DFT results

PET-OMat-S (machine-learned potential) run on VMgAsP (P-6m2, #187), 2 + 2 superlattice finished: formation energy from the elements = -0.42 eV atom⁻¹
DFT (PBEsol) run on cubic perovskite TiBaO3 finished: electron effective mass = 0.57 m_e [lab value: TiBaO3 (phase not stated): electron mass 10 m_e (smallest effective mass, slightly oxygen-deficient)]
PBEsol+D3(BJ) run on Sb2SeTe2, free-standing 2D crystal, two layers, turned 180°, Te over Sb (remark: doubtful) finished: electron affinity = 4.76 eV
PBE+D3(BJ) run on BiSbSe3, free-standing 2D crystal, two layers, turned 180°, Se over Sb finished: computed VBM–CBM gap = 0.40 eV
PET-OMAD-S (machine-learned potential) run on MoTaTi (Imma, #74) finished: formation energy from the elements = -0.04 eV atom⁻¹
DFT (PBEsol) run on Pt (Fm-3m) finished: atomic volume = 15.0 A^3/atom [lab value: volume 15.09 Å³/atom (diffraction)]
LAK run on Rh2YLaAs2 (Imm2, #44), 1 + 1 superlattice (remark: doubtful: it includes the strain energy of another functional's geometry) finished: formation energy from the elements = -1.17 eV atom⁻¹
DFT (PBEsol) run on Al2AsP (P3m1, #156), 2 + 2 superlattice finished: crystal density = 3.057 g/cm³, average nearest-neighbour interatomic distance = 2.402 angstrom, unit-cell parameter a = 3.937 angstrom, lattice parameter c = 12.93 angstrom, average distance d_avg from P to the 4 nearest atoms = 2.392 angstrom, average distance d_avg from As to the 4 nearest atoms = 2.440 angstrom
DFT (r2SCAN) run on HfZrH4 (R-3m) finished: density of states N(E) averaged over approximately EF ± 0.4 eV = 0.264 states/eV per atom
DFT (PBE) run on YTaO4 (P21) finished: formation energy from the elements = -3.18 eV atom⁻¹ [lab value: YTaO4 (M' monoclinic, P2/c): formation enthalpy -2067 kJ/mol (powder, 298 K, oxide melt solution calorimetry with literature oxide enthalpies)]
DFT (PBEsol) run on ZnMgSi2S6 (P1, #1), 1 + 1 superlattice finished: crystal density = 2.635 g/cm³, average nearest-neighbour interatomic distance = 2.149 angstrom, unit-cell parameter a = 6.060 angstrom, lattice constant b = 6.231 angstrom, lattice parameter c = 6.503 angstrom, average distance d_avg from Zn to the 4 nearest atoms = 2.342 angstrom
DFT (PBE) run on Hg2ZnSTe2 (P3m1, #156) finished: formation energy from the elements = -0.24 eV atom⁻¹
rev-vdW-DF2 run on GeBrI, sheet, two layers, turned 180°, I over Br (remark: doubtful) finished: electron affinity = 4.71 eV
DFT (PBEsol) run on Pt2SrBaAs2 (P-3m1, #164) finished: atomic volume = 24.3 A^3/atom
DFT (LDA) run on Ti2Cr2CN3 (Cmm2), 2 + 2 superlattice finished: density of states N(E) averaged over approximately EF ± 0.4 eV = 0.506 states/eV per atom, spin polarization around the Fermi energy = 24.53 %, highest spin magnetic moment among all atomic sites = 2.192 Bohr magnetons
DFT (PBE) run on CoTa2 (Fm-3m) finished: computed VBM–CBM gap = 0.00 eV [lab value: CoTa2 (C16, I4/mcm): band gap 0 eV (a metal, no gap)]
DFT (PBEsol) run on NiSi2 (Fm-3m) finished: density of states N(E) averaged over approximately EF ± 0.4 eV = 0.296 states/eV per atom
DFT (PBEsol) run on NbWRe (Cmme), 2 + 2 superlattice finished: density of states N(E) averaged over approximately EF ± 0.4 eV = 0.595 states/eV per atom
PW91 run on SnBiSbTe4, sheet, two layers, parallel, Te over Te finished: electron affinity = 4.10 eV
DFT (PBEsol) run on ZrHfPb2O6 (P4mm, #99), 1 + 1 superlattice finished: electron effective mass = 0.32 m_e
PW91 run on W2SiGe (Pmm2) finished: density of states N(E) averaged over approximately EF ± 0.4 eV = 0.366 states/eV per atom
SCAN run on wurtzite GaSb (remark: doubtful: it includes the strain energy of another functional's geometry) finished: formation energy from the elements = -0.14 eV atom⁻¹ [lab value: GaSb (F-43m): formation enthalpy -41.9 kJ/mol]
DFT (PBEsol) run on full-Heusler InMnCu2 finished: magnetic moment per atom = 0.92 μB per atom [lab value: saturation moment per atom 1 μB (moment per Mn)]
PBE+D3(BJ) run on Sb2Te3, free-standing 2D crystal, two layers, parallel, Te over Te finished: unit-cell parameter a = 4.233 angstrom, average nearest-neighbour interatomic distance = 3.024 angstrom, distance between the outermost atomic planes = 18.54 angstrom, center-to-center interlayer distance = 11.13 angstrom